DFT results

crystal; symmetry; case; experiment; functional; remark; result
MoTiCSi; R3m, #160; pressurized to 1.5 GPa; -; DFT-r2SCAN; -; relative change in volume ΔV/V_0 -0.816 %
D03 Fe3Al; -; (111) plane strained biaxially by -2%; unstrained Fe3Al (Fm-3m): saturation moment per atom = 1.3 μB; DFT-HSE06; -; magnetic moment per atom 2.0 μB per atom
Ta4MoSSe9; R3m, #160; -; -; DFT (LDA); doubtful: it includes the strain energy of another functional's geometry; ΔE_f -0.8 eV per atom
InGa2AlAs4; I-4, #82; -; -; DFT-PBEsol; -; "elastic stiffness c13 49.49 GPa; elastic stiffness c33 98.61 GPa; elastic stiffness c44 47.94 GPa; Poisson's ratio (Hill) 0.264; H_V (empirical estimate) 5.601 GPa; polycrystalline longitudinal sound velocity 4.802 km s⁻¹"
C10H10Cl2HgN6O2; P-1, #2; -; -; rVV10; doubtful; directional harmonic mean hole mass ⟨1/m_h*⟩⁻¹ 1.734 m_0
Co2AlGe; Fm-3m; -; -; DFT-PBEsol; -; minimum optical phonon frequency ω_min at the Γ point (imaginary modes negative) 202.6 1/cm
Sr2Mg2ZnCu3Si4; Cm, #8; -; -; PET-OMat-S (machine-learned potential); -; mean atomic volume 19 Å³ per atom
Pd3Cu2AgIn2; R3m; -; -; DFT-HSE06; -; calculated bandgap 0.0 eV
B5PAs3Sb; R3m, #160; (0001) plane strained biaxially by +0.5%; -; r2SCAN+D3(BJ); -; calculated smallest direct gap 1.633 eV
VHfS4; I-4, #82; AFM stacking of FM (110) layers; -; DFT-HSE06; -; magnetic moment per atom 0.0 μB per atom
Ba4Au2SbP; P2/m, #10; -; -; DFT-PBEsol; -; "theoretical density 6.261 g/cm³; mean NN distance 3.262 Å; lattice constant a 7.509 Å; unit-cell parameter b 4.905 Å; length of lattice vector c 8.526 Å; lattice parameter β (conventional cell) 112.2 °"
Sr2CuPBi; P21/m, #11; -; -; DFT (LDA); -; calculated bandgap 0.0 eV
MnAlB; C2/m, #12; (001)-plane biaxial strain: +3.6%, cell clamped out of plane; -; DFT-PBEsol; -; "density of electronic states g(E) within roughly 0.2 eV on either side of the Fermi level 0.286 states/eV per atom; energy relative to the unstrained structure 36.00 meV per atom; avg. in-plane stress (+ = tension) 14.26 GPa"
Sb4SSe3Te2; R3m, #160; (0001) plane strained biaxially by -2%; -; rev-vdW-DF2; -; mean atomic volume 28 Å³ per atom
TaS2; R-3m, #166; pressurized to 0.5 GPa; -; r2SCAN+D3(BJ); -; density of electronic states g(E) within roughly 0.2 eV on either side of the Fermi level 0.502 states/eV per atom
Y5TiZn6; Immm, #71; -; -; DFT-r2SCAN; -; mean atomic volume 21 Å³ per atom
Ga2AsTe; P63/mmc, #194; -; -; DFT-PBEsol; -; "theoretical density 6.655 g/cm³; mean NN distance 2.715 Å; lattice constant a 3.868 Å; length of lattice vector c 13.17 Å; ⟨d_NN⟩ (Ga site, 6-fold coordination) 2.780 Å"
rhombohedral BiAlO3; R3c, #161; +2.4% uniaxial strain parallel to [11-20]; -; MS2; -; average electron effective mass 0.35 m_0
Ca2ScAgS4; P2/m; +2.4% uniaxial strain along [100]; -; DFT-HSE06; -; "calculated smallest direct gap 2.064 eV; directional harmonic mean hole mass ⟨1/m_h*⟩⁻¹ 0.576 m_0; energy relative to the unstrained structure 3.537 meV per atom; longitudinal stress in uniaxial tension (+) or compression (−) 2.320 GPa"
K5BiO5; C2/m; -; -; MACE-MPA-0 (machine-learned potential); -; ΔE_f -1.3 eV per atom
InGeSb; R3m, #160; -; -; PET-OMat-S (machine-learned potential); -; mean atomic volume 30 Å³ per atom
Ga2GeTe4; I-4m2, #119; -; -; DFT-r2SCAN; -; mean atomic volume 27 Å³ per atom
WSi2; Cmcm; -; WSi2 (tetragonal, I4/mmm): formation enthalpy = -92.9 kJ/mol; DFT-r2SCAN; -; ΔE_f 0.0 eV per atom
MgC2; P42/mnm, #136; (100) plane strained biaxially by +1.5%; "unstrained MgC2 (P42/mnm): a = 3.934, c = 5.021 Å (powder, diffraction); unstrained MgC2 (tetragonal, P42/mnm): density = 2.07 g/cm³"; DFT-HSE06; -; "length of lattice vector c 5.016 Å; theoretical density 2.080 g/cm³; mean NN distance 1.547 Å; shortest C–neighbor distance in the first coordination shell 1.244 Å; longest center-to-vertex distance in the C coordination polyhedron 1.244 Å; out-of-plane strain ε_⊥ for the (100) orientation -1.643 %"
C12H10Cl2HgN2O4; P-1, #2; pressurized to 1.5 GPa; -; r2SCAN+D3(BJ); doubtful; average electron effective mass 3.61 m_0
HfSiSe; P4/nmm, #129; (100) plane strained biaxially by +2%; -; DFT (LDA); -; avg. in-plane stress (+ = tension) 4.337 GPa
KMg4PAs2; P4/mmm; -; -; MACE-MPA-0 (machine-learned potential); -; minimum optical phonon frequency ω_min at the Γ point (imaginary modes negative) 30.43 1/cm
Pb3HgTe4; P1, #1; P1 chemical order, 46% hetero-pairs; -; PET-OMat-S (machine-learned potential); -; mean atomic volume 36 Å³ per atom
In2Al2STe3; P3m1, #156; -; -; HLE17; -; average electron effective mass 0.25 m_0
In5NSb4; Cmmm, #65; -; -; DFT-r2SCAN; -; ΔE_f 0.2 eV per atom
PbHgZnTe3; I4mm, #107; pressurized to 1 GPa; -; SevenNet-0 (machine-learned potential); -; mean atomic volume 29 Å³ per atom
TiVGe4; F222; +2.4% biaxial strain in the (001) plane; -; DFT-r2SCAN; -; "longest center-to-vertex distance in the Ti coordination polyhedron 2.912 Å; out-of-plane strain ε_⊥ for the (001) orientation -1.077 %"